According to r²SCAN+rVV10, Ta3Nb2Re [Cmmm] has a K0 of 221 GPa.
According to r2SCAN, CoMgNi [Amm2] has an energy cost of the most favourable interchange of two atoms of different species of -0.03 eV.
At the HSE06 level, Cd4GeSe6 [Cc] shows a calculated energy gap of 1.65 eV. Experiment gives Cd4GeSe6 (Cc) a band gap of 1.77 eV (single crystal, direct, photocurrent quantum yield spectra).
At the r2SCAN level, aluminum in an interstitial position (Al_i) in Hf12N7Ti [R-3] shows an Eb of one added Al atom of -3.22 eV, a voltage for inserting one aluminum atom of -1.07 V, a relaxation volume of one Al interstitial of 19.9 Å^3 and a change in total magnetic moment of the cell on adding one Al atom of 0.00 μ_B.
At the r2SCAN level, PSeY2 [I41/amd] shows a G of 58 GPa and an elastic modulus of 142 GPa.
According to r2SCAN, CuInMg2Se4 [I-42m] has a K0 of 55 GPa.
At the r²SCAN+rVV10 level, As8Cd7MoSb8Sn8 [P1] shows a K0 of 51 GPa.
According to RPBE, the (11-21) surface of TiReSi [P-62m] has a ΔE_H (RPBE) of -1.011 eV.
According to r2SCAN, CoGa6Sn2 [P-62m] has a mean atomic volume of 18.8 Å³/atom.
According to HSE06, CsO8ScW2 [P-3m1] has a calculated min. direct gap of 5.82 eV and a calculated Eg^SOC of 5.72 eV.
According to r2SCAN, the (032) wurtz-kesterite Cu2S4SiZn surface (remark: may be polar) has a surface energy of 0.48 J/m2.
According to HSEsol, Ag7Al8KMg16Te32 [I-42m] has a calculated Eg^SOC of 2.38 eV, a density of 4.46 g cm⁻³ and an energy relative to competing phases of 20 meV atom⁻¹.
At the r2SCAN level, half-Heusler NiSbTb shows a heat of formation of -1.01 eV per atom.
According to r²SCAN+rVV10, the (10-17) La2SnTe surface [R-3m] has a surface energy of 0.83 J/m2.
At the r²SCAN, against HSE06's band edges level, cadmium-site cesium (Cs_Cd) in CdGaNO [Pca21] shows a donor level below the CBM of 1.54 eV, an EA − EV of 1.30 eV, a deepest defect transition level, from the nearer of the VBM and CBM of 0.35 eV, a defect-related photoluminescence (PL) peak energy of 0.79 eV and a classical energy barrier to non-radiative capture at the defect of 0.30 eV.
According to r2SCAN, B2Co2Gd [I4/mmm] has a heat of formation of -0.48 eV per atom.
At the r2SCAN level, the (20-21) surface of YIr3Ga2 [P6/mmm] shows a r2SCAN E_ads(H2O, molecular) of -1.16 eV.
At the r²SCAN+rVV10 level, GeS3Sc4 [C2/m] (remark: 100% if the elements aren't told apart) shows a fraction of the Wulff shape covered by the predominant {hkl} family of 68 %.
According to r2SCAN, the (120) As4MoTa4 surface [I4/m] has a surface energy of 1.33 J/m2.
According to r2SCAN, Au10In3 [P63/m] has a mean atomic volume of 18.3 Å³/atom. In the lab, it shows a volume of 17.71 Å³/atom (diffraction).
At the a fit to the RPA's screening (on r²SCAN's bands) level, CuAu-ordered InAlAs2 [P-4m2] shows a range-separation parameter of the model dielectric function of 1.17 Å⁻¹.
At the the study of a defect (r²SCAN, against HSE06's band edges) level, gallium-site nickel (Ni_Ga) in GaO4Ta [Pnc2] shows a defect formation enthalpy at mid-gap EF under the growth conditions most favourable to the defect of 0.30 eV.
According to LDA, C3Hf2Mo [P-3m1] has a mean atomic volume of 11.2 Å³/atom.
According to r²SCAN+rVV10, RbCa2As5 [Cmc21] has a K0 of 41 GPa.
According to r2SCAN, the (10-11) Ga2Ge4Mn6Sc surface [P-6m2] has a surface energy of 1.34 J/m2.
At the r2SCAN level, Na3La9O3(BO3)8 [P-62m] shows a calculated min. direct gap of 4.54 eV.
At the PBEsol level, chalcopyrite CuGaTe2 shows a K0 of 56 GPa. In experiments on CuGaTe2 (I-42d), the bulk modulus is 51.5 GPa (from speeds of sound).
At the r2SCAN level, the (1-10) HfO40Pb24Ti7 surface [P1] (remark: perhaps lowered by a distortion) shows a surface energy of 0.50 J/m2.
At the r²SCAN+U level, La2Ni2O5 [C2/c] shows a K0 of 136 GPa.
At the r2SCAN level, LaPt5Si3 [Cmcm] shows a heat of formation of -0.97 eV per atom.
According to HSE06, Fe2Se3V [P21/c] has a mean atomic volume of 23.9 Å³/atom.
According to r2SCAN, CSi3 [P-4m2] has a calculated energy gap of 0.00 eV.